K2Mn3V2O8(OH)2 (C2/m): theory against experiment

Volume
- measured: 12.83 Å³/atom (293 K, diffraction)
- calculated, r²SCAN+U: 12.71 Å³/atom

Néel temperature
- measured: 50 K
- calculated, r²SCAN+U: 40 K